DFT results

r2SCAN+SOC run on alpha-LaC2, -1.2% isotropic strain within the (001) plane finished: theoretical E_gap = 0.00 eV [expt.: unstrained LaC2 (tI6 (CaC2 type), I4/mmm): band gap 0 eV (a metal, no gap)]
DFT (PBE) run on D022 NbAl3, under an applied pressure of 15 GPa finished: volume per atom = 14.5 Å^3/atom
DFT (PBEsol) run on ScInN2 [P4/nmm], superlattice with a 2 + 2 repeat finished: D_calc = 6.567 g/cm3, average nearest-neighbor distance ⟨dNN⟩ = 2.227 angstrom, lattice parameter a = 3.225 angstrom, c = 9.130 angstrom, avg. distance from Sc to its 6 NNs = 2.263 angstrom, avg. distance from In to its 6 NNs = 2.299 angstrom
HSE06 hybrid DFT run on TiOS [P2_13] finished: theoretical E_gap = 2.36 eV
PET-MAD-S 1.6 (machine-learned potential) run on zinc-blende AlAs, +0.8% isotropic strain within the (111) plane finished: volume per atom = 23.2 Å^3/atom [expt.: unstrained AlAs (F-43m): volume 22.67 Å³/atom (diffraction)]
DFT (PBEsol) run on Ca2N [R-3m], +1.5% biaxial strain in the (0001) plane finished: strain along the (0001) plane normal = -0.331 %
r2SCAN meta-GGA run on HfNbC2 [P4/mmm] finished: lowest zone-center optical phonon frequency (negative if imaginary) = 188.3 1/cm, ρph(300 K) in the ab plane = 28.34 uOhm cm, 300 K lattice-scattering resistivity along c = 17.37 uOhm cm, λe-ph = 0.762, electron mean free path at room temperature = 4.945 nm
PET-OMat-S (machine-learned potential) run on B2NAs [P-4m2], under an applied pressure of 9 GPa finished: volume per atom = 9.3 Å^3/atom